At the DFT (r2SCAN) level, Co5Ga in P-62m, No. 189 shows a bulk modulus of 205 GPa.
At the DFT (r2SCAN) level, TiTa5C5 in C2/m, No. 12 shows a formation energy of -0.76 eV/atom.
At the DFT (r2SCAN) level, the (010) facet of La2InTe in Cmcm, No. 63 shows a work function of 3.24 eV.
At the r2SCAN+rVV10 level, Cs2AgSbCl6 double perovskite in Fm-3m shows a volume of 29.9 Å³/atom. Experimentally, Cs2AgSbCl6 (Fm-3m) has a volume of 30.32 Å³/atom (213 K, diffraction).
At the r2SCAN+rVV10 level, Cu4TiTe4 in I-42m, No. 121 shows a volume of 23.3 Å³/atom.
According to Boltzmann equation in r2SCAN, 10H-SiC in P3m1 has a share of the lattice thermal conductivity that is tunnelling between modes at 300 K by the Boltzmann equation in r2SCAN of 0.63 %, a ratio of the best direction's lattice thermal conductivity to the worst's at 300 K by the Boltzmann equation in r2SCAN of 1.46, a lattice thermal conductivity in its worst direction at 300 K by the Boltzmann equation in r2SCAN of 264.13 W/(m K), a mean width of the phonons, as a share of their frequency, at 300 K by the Boltzmann equation in r2SCAN of 0.13 % and a mean lattice thermal conductivity at 300 K by the Boltzmann equation in r2SCAN of 345.46 W/(m K). As measured, SiC (α, P63mc) has a thermal conductivity of 490 W/(m K) (300 K).
According to DFT (r2SCAN), the (112) surface of Ni3Sn4 in C2/m (no spin) has a work function of 4.43 eV.
According to DFT (r2SCAN), Rh6Sn3B2Bi2 in P-62m has a density of 10.34 g/cm³, an energy above competing phases of 308 meV/atom, a cohesive energy of 4.65 eV/atom and a states at Fermi level of 0.42 per eV per atom.